| compound | symmetry | experimental value | theory | cell volume per atom [Å^3/atom] |
|---|---|---|---|---|
| Ag2HgSiSe4 | I-4 | - | r2SCAN+rVV10 | 25.5 |
| zirconium titanium oxide (ZrTi2O) | Cc | ZrTi2O (Cmmm): volume 15.04 Å³/atom (diffraction) | r2SCAN meta-GGA | 15.1 |
| Ag2HgSnTe2S2 | C2 | - | r2SCAN meta-GGA | 29.0 |
| Cd4GeSe6 | Cc | volume 26.27 Å³/atom (293 K, diffraction) | r2SCAN+rVV10 | 26.4 |
| KNbSe3 | P21/c | - | r2SCAN+rVV10 | 28.4 |
| silver orthoborate | R-3c | volume 13.59 Å³/atom (diffraction) | r2SCAN meta-GGA | 13.6 |
| BiSbTe3 | R-3m | - | rev-vdW-DF2 | 33.8 |
| Ba-Ag-In-Sn compound BaAgIn2Sn | I4mm | - | r2SCAN meta-GGA | 28.5 |
| wurtz-stannite Ag2CdSiS4 | - | - | r2SCAN meta-GGA | 22.2 |
| Ca-Ni-Zn compound CaNi3Zn2 | P6/mmm | - | r2SCAN+rVV10 | 14.4 |
| CaHfBr6 | R-3 | - | PBE0 | 32.9 |
| Co-Al compound Co5Al3 | P4/mmm | - | r2SCAN meta-GGA | 11.3 |
| Lu-Sc compound Lu3Sc | P63/mmc | - | DFT (PBEsol) | 26.5 |
| PdSi | P213 | PdSi (Pnma): volume 14.51 Å³/atom (diffraction) | r2SCAN meta-GGA | 14.2 |
| Pd4Zn | R-3m | - | r2SCAN meta-GGA | 14.6 |
| Ca3NiSn3 | C2/m | - | r2SCAN+rVV10 | 25.8 |